Calculations on TiHf2NbO8 in Cmm2 with SevenNet-l3i5 (machine-learned potential) yield an atomic volume of 12.2 Å3/atom. Calculations on BaHfMoO6 in F-43m with DFT-PBEsol yield an atomic volume of 14.2 Å3/atom. Calculations on monoclinic Si3Ge5 in Cm (+1% biaxial strain in the (001) plane) with Tersoff (force field) yield an atomic volume of 21.9 Å3/atom. Calculations on rhombohedral AgCuBr2 in R3m (+2.25% uniaxial strain along [0001]) with PET-OMAD-S (machine-learned potential) yield an atomic volume of 24.9 Å3/atom. Calculations on RuNi3Si4 in Pm with PET-OMat-S (machine-learned potential) yield an atomic volume of 12.5 Å3/atom. Calculations on A15 Nb3Pb with DFT-PBEsol yield an atomic volume of 18.6 Å3/atom. Experimentally, it has a volume of 18.30 Å³/atom (diffraction). Calculations on GeSi3O8 in C2/m with rigid-ion Morse (force field) yield an atomic volume of 8.6 Å3/atom. Calculations on VNbC2 in P-6m2 (-3% biaxial strain in the (0001) plane) with PET-OMat-S (machine-learned potential) yield an atomic volume of 9.9 Å3/atom. Calculations on trigonal germanium nitride in P31c (+1.2% uniaxial strain along [0001]) with DFT-PBEsol yield an atomic volume of 12.5 Å3/atom. With DFT-PBEsol, we obtain for cubic CoFe in Pm-3m an atomic volume of 10.9 Å3/atom. Experiment gives it a volume of 11.66 Å³/atom (diffraction). With LAK, we obtain for C15 CaAl2 an atomic volume of 21.1 Å3/atom. As measured, it has a volume of 21.49 Å³/atom (diffraction). Calculations on cubic BST50 in Fm-3m with DFT (LDA) yield an atomic volume of 11.8 Å3/atom. Calculations on orthorhombic Hf3TiN4 in Cmmm with DFT-r2SCAN yield an atomic volume of 11.1 Å3/atom. With DFT (LDA), we obtain for orthorhombic WMo2VS8 in Imm2 (-3.6% biaxial strain in the (010) plane) an atomic volume of 15.7 Å3/atom. Calculations on natrite (sodium carbonate) with DFT-r2SCAN yield an atomic volume of 11.3 Å3/atom. When it is measured, the volume is 11.39 Å³/atom (110 K, diffraction). With DFT-PBE, we obtain for rhombohedral In4AlAs5 in R3m an atomic volume of 28.3 Å3/atom.